Computed values

BaCd2CuO4 [Amm2, #38] was studied in DFT (PBEsol), where its atomic volume equals 16.7 Å3/atom. SrAuZn2Ga [I4mm, #107] was studied in DFT (PBEsol), where its atomic volume equals 20.2 Å3/atom. Within HSE06+D3(BJ), ZrMoS4 [Cm, #8] is found to have an atomic volume of 18.4 Å3/atom. Ga2Al3N5 [I4/mmm] (at 6 GPa) was studied in LAK, where its atomic volume equals 8.6 Å3/atom. Within AM05, Sc2FeCuCo4C2 [I4/mmm, #139] (pressurized to 2 GPa) is found to have an atomic volume of 10.8 Å3/atom. MgNbSb [P4/nmm] was studied in PET-OMAD-S (machine-learned potential), where its atomic volume equals 20.9 Å3/atom. Within mBEEF, hafnon (hafnium orthosilicate) is found to have an atomic volume of 10.6 Å3/atom. In experiments on HfSiO4 (I41/amd), the volume is 10.73 Å³/atom (diffraction). ordered Ge0.25Si0.75 [P2/m, #10] (under biaxial strain of -1% in the (010) plane) was studied in HSE06 hybrid DFT, where its atomic volume equals 20.4 Å3/atom.